Formula; Symmetry; System; Functional; Remark; Result; experiment
tetragonal Ba2ZrNbO6; P4/mmm; -; MACE-MPA-0 (machine-learned potential); -; bulk modulus B0 151 GPa; -
monoclinic MgGeO3; C2/m; -; revPBE+D3(BJ); doubtful: it includes the strain energy of another functional's geometry; ΔEf -2.11 eV per atom; MgGeO3 (phase not stated): formation enthalpy = -1208.3 kJ/mol, or -2.5046 eV/atom (298 K)
Mg5ZnO6; C2/m; +1.5% biaxial strain in the (010) plane; GGA-PBE; -; mean atomic volume 9.9 Å³ per atom; -
chalcopyrite AgGaS2; I-42d; -; PBE0@PBE; -; calculated minimum vertical band gap 2.883 eV; band gap = 2.75 eV (chalcopyrite)
rhombohedral MgCd2Zn2Te5; R3m; -; GGA-PBE; -; CBM effective mass 0.08 m0; -
hexagonal HfC; P6_3/mmc; -; PET-OMat-S (machine-learned potential); -; mean atomic volume 14.9 Å³ per atom; -
LiNbO3-type TiFeO3; -; -; MACE-MPA-0 (machine-learned potential); -; mean atomic volume 11.0 Å³ per atom; TiFeO3 (R-3): volume = 10.53 Å³/atom (diffraction)
orthorhombic Nb2AsP; Imm2; +1.5% strain applied along the [010] axis; GGA-PBE; -; density of states within about 0.2 eV of the Fermi energy 0.175 states/eV per atom; -
RuGa3; P42/mnm; -; r²SCAN; -; ΔEf -0.40 eV per atom; -
tetragonal PbSrZr2O6; P4/mmm; same cell size and shape as BaSrZr2O6; r²SCAN; -; calculated minimum vertical band gap 3.545 eV; -
tetragonal Ba2BiVO6; P4/mmm; -; LDA; doubtful: it includes the strain energy of another functional's geometry; ΔEf -2.51 eV per atom; -
trigonal Sn2Ge3Si3; P3m1; at 4 GPa; B3PW91; -; calculated electronic band gap 0.00 eV; -